Compound  Symmetry  System  Functional  Result  measured
ReMoS₂Se₂  P6̄m2, no. 187  +0.5% biaxial strain in the (0001) plane  r²SCAN+D3(BJ)  lattice parameter a 3.212 Å; lattice constant c 12.63 Å; volumetric mass density 7.418 g/cm^3; mean nearest-neighbour (NN) spacing 2.465 Å; minimum distance from S to its nearest neighbors 2.413 Å; longest S–X distance (X = first-shell neighbor) 2.413 Å  -
MgCoGeO4  Pnma  -  PBE+U  lattice parameter a 10.37 Å; lattice constant b 6.121 Å; lattice constant c 4.984 Å  -
PtTiSi  Pnma, no. 62  +1.2% biaxial strain in the (100) plane  DFT (r2SCAN)  lattice parameter a 6.286 Å; lattice constant b 3.842 Å; lattice constant c 7.437 Å; volumetric mass density 10.02 g/cm^3; mean nearest-neighbour (NN) spacing 2.487 Å; minimum distance from Ti to its nearest neighbors 2.648 Å  PtTiSi (Pnma): a = 6.335, b = 3.801, c = 7.336 Å (powder XRD, on the paper's own axes)
AlGa3O6  Cm  -1% uniaxial strain along [001]  DFT-PBE  lattice parameter a 12.37 Å; lattice constant b 3.039 Å; lattice constant c 5.780 Å; volumetric mass density 5.224 g/cm^3; mean nearest-neighbour (NN) spacing 1.876 Å; minimum distance from Ga to its nearest neighbors 1.849 Å  -
GaAlSb2  P-4m2  -  DFT-PBE  lattice parameter a 4.400 Å; lattice constant c 6.195 Å; volumetric mass density 4.710 g/cm^3; mean nearest-neighbour (NN) spacing 2.690 Å  -
VBrCl  Cm, no. 8  at 1.5 GPa  PBE+D3(BJ)  lattice parameter a 5.958 Å; lattice constant b 3.644 Å; lattice constant c 5.832 Å; volumetric mass density 4.365 g/cm^3; mean nearest-neighbour (NN) spacing 2.493 Å; minimum distance from Cl to its nearest neighbors 2.458 Å  -
SnHfZn₂O₆  R3, no. 146  at 4 GPa  DFT-PBEsol  lattice parameter a 5.243 Å; lattice constant c 14.04 Å; volumetric mass density 7.807 g/cm^3; mean nearest-neighbour (NN) spacing 1.990 Å; minimum distance from Zn to its nearest neighbors 1.974 Å; longest Zn–X distance (X = first-shell neighbor) 1.986 Å  -
ScAlN2  C2/m  -0.8% biaxial strain in the (010) plane  DFT-PBE  lattice parameter a 15.72 Å; lattice constant b 3.061 Å; lattice constant c 5.276 Å; volumetric mass density 4.148 g/cm^3; mean nearest-neighbour (NN) spacing 2.113 Å; minimum distance from N to its nearest neighbors 2.058 Å  -
Zn₃Be₃S₄Se₂  Cm, no. 8  -0.5% uniaxial strain along [001]  DFT-PBE  lattice parameter a 6.444 Å; lattice constant b 11.19 Å; lattice constant c 6.421 Å; volumetric mass density 3.869 g/cm^3; mean nearest-neighbour (NN) spacing 2.187 Å; minimum distance from S to its nearest neighbors 2.087 Å  -
Na₂PbO₂ (sodium plumbite)  P2₁2₁2₁, no. 19  -  DFT-PBEsol  lattice parameter a 5.030 Å; lattice constant b 6.753 Å; lattice constant c 9.823 Å; volumetric mass density 5.678 g/cm^3; mean nearest-neighbour (NN) spacing 2.219 Å  -
Al₅Ni₃  P4/mmm, no. 123  +2% biaxial strain in the (001) plane  DFT-PBEsol  lattice parameter a 3.915 Å; lattice constant c 6.679 Å; volumetric mass density 5.044 g/cm^3; mean nearest-neighbour (NN) spacing 2.526 Å; minimum distance from Al to its nearest neighbors 2.475 Å; longest Al–X distance (X = first-shell neighbor) 2.768 Å  -
SnSSe  -  sheet  DFT-PBE  lattice parameter a 3.788 Å; lattice constant b 13.09 Å; mean nearest-neighbour (NN) spacing 2.643 Å; thickness d from the bottommost to the topmost atom 3.299 Å; minimum distance from S to its nearest neighbors 2.583 Å; longest S–X distance (X = first-shell neighbor) 2.622 Å  -
NiRu₃  Pmmm, no. 47  at 7.5 GPa  DFT-PBEsol  lattice parameter a 2.622 Å; lattice constant b 3.677 Å; lattice constant c 5.145 Å; volumetric mass density 12.12 g/cm^3; mean nearest-neighbour (NN) spacing 2.532 Å; minimum distance from Ru to its nearest neighbors 2.491 Å  -
Mg₂BaP₂  P3̄m1, no. 164  -  DFT-PBE  lattice parameter a 4.387 Å; lattice constant c 7.619 Å; volumetric mass density 3.241 g/cm^3; mean nearest-neighbour (NN) spacing 2.768 Å; minimum distance from P to its nearest neighbors 2.635 Å; longest P–X distance (X = first-shell neighbor) 2.646 Å  a = 4.367 Å (powder, Guinier X-ray diffraction)
MoTaSe₄  P6̄m2, no. 187  +2.4% biaxial strain in the (0001) plane  rev-vdW-DF2  lattice parameter a 3.458 Å; lattice constant c 12.81 Å; volumetric mass density 7.419 g/cm^3; mean nearest-neighbour (NN) spacing 2.591 Å; minimum distance from Se to its nearest neighbors 2.574 Å; longest Se–X distance (X = first-shell neighbor) 2.609 Å  -
LaCuSTe  P21/c  -0.75% biaxial strain in the (010) plane  DFT (r2SCAN)  lattice parameter a 6.461 Å; lattice constant b 7.824 Å; lattice constant c 7.455 Å; volumetric mass density 6.404 g/cm^3; mean nearest-neighbour (NN) spacing 2.524 Å; minimum distance from La to its nearest neighbors 2.876 Å  LaCuSTe (P21/c): a = 6.495, b = 7.769, c = 7.466 Å (153 K, X-ray diffraction, on the paper's own axes)